Task: estimate the r2SCAN meta-GGA result for RbTaO3 in Cmmm.
Answer: formation energy -2.85 eV/atom

Task: estimate the GAM result for Ba2Sr2P2O in I4/mmm.
Answer: formation energy -1.12 eV/atom

Task: estimate the r2SCAN meta-GGA result for ScMgPt2Al in I-4m2.
Answer: formation energy -0.93 eV/atom

Task: estimate the GGA-PBEsol result for MgZnRb2F6 in Fm-3m.
Answer: formation energy -2.90 eV/atom

Q: What does PET-OMat-S (machine-learned potential) give for Ti3Co2Cu in P-3m1?
A: The formation energy is -0.27 eV/atom.

Task: estimate the GGA-PBEsol result for MoCoNi2Al2 in I4/mmm.
Answer: formation energy -0.42 eV/atom

Q: What does HSE06 hybrid DFT give for Sc2RuMg2 in I4/mmm?
A: The formation energy is -0.43 eV/atom.

Task: estimate the HSE06 hybrid DFT result for Ti2CoPtNi2Zn2 in C222.
Answer: formation energy -0.45 eV/atom

Task: estimate the rVV10 result for Bi2Te2Se in Cm.
Answer: formation energy -0.27 eV/atom
Experimentally, Bi2Te2Se (R-3m) has a formation enthalpy of -102 kJ/mol, or -0.211 eV per atom (at 298 K, by electromotive force measurements).

Q: What does SCAN give for GaAlB2As3P in Pm (remark: doubtful: it includes the strain energy of another functional's geometry)?
A: The formation energy is -0.13 eV/atom.

Task: estimate the r2SCAN meta-GGA result for SnCdSe2 in Pmmn (remark: doubtful: it includes the strain energy of another functional's geometry).
Answer: formation energy -0.46 eV/atom

Task: estimate the MACE-MPA-0 (machine-learned potential) result for PbLaAuSeTe2 in Cmcm.
Answer: formation energy -0.87 eV/atom

Task: estimate the optPBE-vdW result for Ta2Nb3VN6 in P-6m2.
Answer: formation energy -1.20 eV/atom

Task: estimate the r2SCAN meta-GGA result for InB3AsSb3 in P3m1.
Answer: formation energy 0.28 eV/atom

Q: What does mBEEF give for W2AlSi3 in P4mm?
A: The formation energy is -0.22 eV/atom.

Task: estimate the r2SCAN+D3(BJ) result for NaAu2Cl3 in I4/mmm.
Answer: formation energy -0.66 eV/atom

Task: estimate the AM05 result for ordered Ba0.5Sr0.5Ru2P2 in Cmmm (remark: doubtful: it includes the strain energy of another functional's geometry).
Answer: formation energy -0.93 eV/atom

Task: estimate the SevenNet-0 (machine-learned potential) result for ordered Sn0.5Ge0.5Se in Cm.
Answer: formation energy -0.34 eV/atom

Q: What does HSE06 hybrid DFT give for YRu2RhB2 in Cmmm (remark: doubtful: it includes the strain energy of another functional's geometry)?
A: The formation energy is -0.74 eV/atom.

Task: estimate the PET-MAD-S 1.6 (machine-learned potential) result for HgZn5Te6 in C222.
Answer: formation energy -0.53 eV/atom

Task: estimate the RPA@r2SCAN result for MgGa2HfO6 in R3.
Answer: formation energy -2.75 eV/atom

Task: estimate the GGA-PBEsol result for HfSnSe in P4/nmm.
Answer: formation energy -0.76 eV/atom

Task: estimate the PBEsol+D3(BJ) result for AgBi3O6 in P2/m.
Answer: formation energy -1.06 eV/atom

Q: What does HSE06 hybrid DFT give for Ca4MgTe2S3 in Imm2?
A: The formation energy is -1.88 eV/atom.